Calculated properties

At the DFT-r2SCAN level, Sc<sub>6</sub>Pd<sub>3</sub>Li<sub>2</sub>Ag (space group No. 71) shows a volume of 19 Å³ per atom.
At the SevenNet-l3i5+D3(BJ) (machine-learned potential) level, GeInSbSe (space group No. 156) shows a volume of 28 Å³ per atom.
According to DFT-PBEsol, BeCuSb (space group No. 166) has a volume of 16 Å³ per atom.
According to LAK, HfRuCoAl (space group No. 216) has a volume of 15 Å³ per atom.
According to DFT-PBEsol, K<sub>3</sub>PS<sub>3</sub> (space group No. 160) has a volume of 26 Å³ per atom.
According to DFT (LDA), In<sub>3</sub>Ga<sub>2</sub>P<sub>4</sub>Sb (space group No. 160) (+1.6% biaxial strain in the (0001) plane) has a volume of 25 Å³ per atom.
In the lab, CuAlO2 (R-3m) shows a volume of 10.04 Å³/atom (diffraction). At the DFT-r2SCAN level, delafossite copper aluminum oxide (space group No. 166) shows a volume of 10 Å³ per atom.
At the DFT-PBEsol level, Ge<sub>4</sub>As<sub>7</sub>N (space group No. 146) shows a volume of 19 Å³ per atom.
At the DFT-r2SCAN level, SrRh<sub>2</sub>B<sub>2</sub>N (space group No. 139) shows a volume of 13 Å³ per atom.
According to MACE-MPA-0+D3(BJ) (machine-learned potential), CaSc<sub>2</sub>ZrO<sub>6</sub> (space group No. 146) has a volume of 13 Å³ per atom.
At the DFT-r2SCAN level, Ag2ZnGeSeS3 (space group Cm) shows a volume of 22 Å³ per atom.
At the DFT-HSE06 level, Sc2N (space group P-3m1) shows a volume of 16 Å³ per atom.